{"compound": "Co₂MoGe₃", "space_group": "Pmc2₁", "method": "PBE", "largest spin moment on one atom [μB]": 0.410}
{"compound": "CdZn₅S₆", "space_group": "P3m1", "method": "LDA", "volume [Å³/atom]": 19.4}
{"compound": "CoPt₂NiSi₄", "space_group": "Pm", "system": "-3% biaxial strain in the (010) plane, other dimensions held", "method": "r2SCAN", "remark": "doubtful: the average over energy may be far from the value at the Fermi level itself, and can even change the other way", "density of states within about 0.2 eV of the Fermi level [states/eV per atom]": 0.253}
{"compound": "Pt₃Ag₃SnSb", "space_group": "Pmm2", "method": "PBE", "volume [Å³/atom]": 18.2}
{"compound": "Si₃C₅", "system": "two-dimensional crystal, +1.6% biaxial strain in its plane", "method": "r2SCAN", "calculated smallest direct gap [eV]": 1.524}
{"compound": "Ti₂SiTe₆", "space_group": "C2/m", "method": "LDA", "density of states within about 0.2 eV of the Fermi level [states/eV per atom]": 0.465}
{"compound": "Ge₂SSe₃", "space_group": "C2", "system": "-1.6% uniaxial strain along [001]", "method": "r2SCAN", "lowest optical phonon at the zone centre (negative if imaginary) [cm⁻¹]": 56.94, "mean electronic relative permittivity": 6.318, "long-wavelength refractive index (mean over directions)": 2.514}
{"compound": "Na₂LiBi₃S₆", "space_group": "P2/m", "method": "PET-MAD-S 1.6 (machine-learned potential)", "volume [Å³/atom]": 22.4}
{"compound": "MgZnSiO4", "space_group": "C2/m", "method": "r2SCAN", "shortest distance from O to its first shell of neighbours [Å]": 1.616, "longest distance from O to its first shell of neighbours [Å]": 1.659}
{"compound": "SnGe3Si2N8", "space_group": "Pm", "system": "+6.75% shear strain between [001] and [010]", "method": "HSE06", "calculated smallest direct gap [eV]": 3.697}
{"compound": "thortveitite (Sc2Si2O7)", "space_group": "C2/m", "system": "+2% biaxial strain in the (001) plane, other dimensions held", "method": "PBE", "electron effective mass [m_e]": 2.15}
{"compound": "Ge₅C₃", "space_group": "P4̄3m", "method": "r2SCAN", "lowest optical phonon at the zone centre (negative if imaginary) [cm⁻¹]": 147.6}
{"compound": "rock-salt PbSe", "space_group": "Fm-3m", "method": "rev-vdW-DF2", "shear modulus (Hill average) [GPa]": 28.66, "Young's modulus (Hill average) [GPa]": 72.25, "elastic constant C11 [GPa]": 129.8, "elastic constant C12 [GPa]": 10.49, "elastic constant C44 [GPa]": 16.69, "expt.": "shear modulus = 26.2 GPa (isotropic average of measured elastic constants), Young's modulus = 66.9 GPa (clausthalite), C11 = 117.8 GPa (cubic, single crystal, 298 K), C12 = 19.7 GPa (rock salt, 77.4 K), C44 = 16 GPa (cubic)"}
{"compound": "Ca₃ZnS₄", "space_group": "Pm3̄m", "method": "SevenNet-0 (machine-learned potential)", "shear modulus (Hill average) [GPa]": 31.84, "Young's modulus (Hill average) [GPa]": 81.98, "elastic constant C11 [GPa]": 115.9, "elastic constant C12 [GPa]": 38.46, "elastic constant C44 [GPa]": 27.92, "Poisson's ratio (Hill average)": 0.287}
{"compound": "manganese phosphorus triselenide", "system": "two-dimensional crystal, on the lattice of MnPS3", "method": "PBE", "magnetic moment [μB/atom]": 0.91}
{"compound": "Ti2PSn", "space_group": "P63/mmc", "method": "PET-OMat-S (machine-learned potential)", "bulk modulus [GPa]": 105}
{"compound": "SnGe11", "space_group": "P3m1", "method": "PBEsol", "elastic constant C44 [GPa]": 34.36, "Poisson's ratio (Hill average)": 0.238, "Vickers hardness (empirical estimate) [GPa]": 6.151, "longitudinal speed of sound in a polycrystal [km/s]": 4.707, "transverse speed of sound in a polycrystal [km/s]": 2.761, "elastic Debye temperature [K]": 317.0}
{"compound": "Cu3Zn2Al5", "space_group": "Cm", "system": "+1.2% uniaxial strain along [001]", "method": "PBEsol", "lattice constant a [Å]": 12.07, "lattice constant b [Å]": 4.138, "lattice constant c [Å]": 7.114, "density [g/cm³]": 5.208, "mean distance to the nearest neighbour [Å]": 2.480, "shortest distance from Zn to its first shell of neighbours [Å]": 2.481}
{"compound": "molybdenum diselenide", "system": "two-dimensional crystal, +1.2% uniaxial strain in its plane, at right angles to a shortest lattice vector", "method": "LDA", "lowest optical phonon at the zone centre (negative if imaginary) [cm⁻¹]": 169.9}
{"compound": "MnFe₂Pd₃", "space_group": "P4/mmm", "system": "on the lattice of MnFe2Ni3", "method": "PBE", "calculated band gap [eV]": 0.00}
{"compound": "AlB3N4", "space_group": "P-6m2", "method": "PBE+D3(BJ)", "lattice constant a [Å]": 2.710, "lattice constant c [Å]": 13.41, "density [g/cm³]": 2.248, "mean distance to the nearest neighbour [Å]": 1.564}
{"compound": "K₂AgGaF₆", "space_group": "Fm3̄m", "method": "HSE06@PBE", "calculated band gap [eV]": 3.99}
{"compound": "zirconia", "space_group": "Pca2₁", "method": "PBE", "lattice constant a [Å]": 5.324, "lattice constant b [Å]": 5.102, "lattice constant c [Å]": 5.130, "density [g/cm³]": 5.874, "mean distance to the nearest neighbour [Å]": 2.077, "expt.": "a = 5.26, b = 5.068, c = 5.077 Å (diffraction, on the paper's own axes); ZrO2 (monoclinic, P21/c): density = 5.82 g/cm³"}
{"compound": "MnPdPtNi", "space_group": "Pmmm", "system": "at 16 GPa", "method": "LDA", "density of states at the Fermi level [states/eV per atom]": 1.040, "mean Fermi velocity [10⁵ m/s]": 2.935, "spin polarisation near the Fermi level [%]": 13.04, "largest spin moment on one atom [μB]": 3.297}
{"compound": "MgVPBr", "space_group": "Pmm2", "method": "PBE", "remark": "doubtful: it includes the strain energy of another functional's geometry", "formation energy [eV/atom]": -0.37}
{"compound": "cubic perovskite potassium niobate", "method": "HSE06@PBE", "calculated band gap [eV]": 3.35}
{"compound": "Ba₃ZrTi₂O₉", "space_group": "P4/mmm", "system": "+4.5% shear strain between [100] and [001]", "method": "r2SCAN", "remark": "doubtful", "hole mass (harmonic mean over directions) [m_e]": 1.332}
{"compound": "tungsten", "method": "PBEsol", "bulk modulus [GPa]": 325, "expt.": "bulk modulus = 310 GPa (bcc)"}
{"compound": "Ag₂In", "space_group": "Pmm2", "system": "+1.2% biaxial strain in the (100) plane", "method": "PBE+D3", "remark": "doubtful", "energy relative to the unstrained cell [meV/atom]": 2.410}
{"compound": "Tl₃AsS₃", "space_group": "R3m", "system": "+4.5% shear strain between [0001] and [11-20]", "method": "PBE", "calculated band gap [eV]": 0.74}
{"compound": "Na₄Li₂Mn₃O₆", "space_group": "C2/c", "method": "PBE+U", "magnetic moment [μB/atom]": 0.00}
{"compound": "CrRuO₃", "space_group": "R3c", "method": "PBE", "remark": "not the ground state", "largest spin moment on one atom [μB]": 2.301}